Task: estimate the LDA result for L12 TiPd3 ((111)-plane biaxial strain: -2%).
Answer: V/N 13.7 Å³ per atom
In the lab, unstrained TiPd3 (Pm-3m) shows a volume of 13.94 Å³/atom (diffraction).

Q: What does PBEsol give for the Hg-Zr-Mo compound HgZr2Mo (#123)?
A: The V/N is 19.5 Å³ per atom.

Task: estimate the HSE06 result for the Nb-Fe-Ni compound Nb2FeNi9 (#123) (remark: doubtful).
Answer: V/N 11.7 Å³ per atom

Q: What does HISS give for the Y-Ru-Cd compound YRu2Cd3 (#191) (at 15 gigapascals)?
A: The V/N is 17.9 Å³ per atom.

Task: estimate the PET-OMat-S (machine-learned potential) result for Ti2Mn2Ir2GaAl (#115).
Answer: V/N 13.7 Å³ per atom

Task: estimate the r²SCAN result for TaSiGe (#151) (under uniaxial strain of -0.8% in the [0001] direction).
Answer: V/N 15.1 Å³ per atom

Task: estimate the PBEsol result for CdCu3O4 (cadmium copper oxide) (#166).
Answer: V/N 10.0 Å³ per atom

Task: estimate the r²SCAN result for Hf3Co4Ge4 (Immm).
Answer: V/N 14.5 Å³ per atom

Task: estimate the LDA result for LiH3O2 (C2/m) (-1.5% biaxial strain in the (001) plane).
Answer: V/N 6.7 Å³ per atom
In experiments on unstrained LiH3O2 (C2/m), the volume is 7.59 Å³/atom (diffraction).

Task: estimate the OFR2 result for Ba2Ag2O2Se (Immm).
Answer: V/N 21.1 Å³ per atom

Task: estimate the PET-OMat-S (machine-learned potential) result for CdSnSb2 (cadmium tin antimonide) (#25).
Answer: V/N 36.3 Å³ per atom

Task: estimate the r²SCAN result for ilmenite cadmium metatitanate (#148) (at 6 gigapascals).
Answer: V/N 11.5 Å³ per atom
Experimentally, CdTiO3 (R-3) at ambient pressure has a volume of 11.85 Å³/atom (diffraction).

Task: estimate the PBEsol result for the Ti-Mo-Ir-Co compound TiMoIr2Co4 (#65).
Answer: V/N 12.1 Å³ per atom

Task: estimate the r²SCAN-L result for CaAg6Ga2 (P4/mmm).
Answer: V/N 19.2 Å³ per atom

Q: What does PBEsol give for the Nb-In-Al compound Nb12InAl3 (#47) (under uniaxial strain of -1.5% in the [010] direction)?
A: The V/N is 17.2 Å³ per atom.

Q: What does PBEsol give for the Ta-Mo compound TaMo6 (#69)?
A: The V/N is 15.6 Å³ per atom.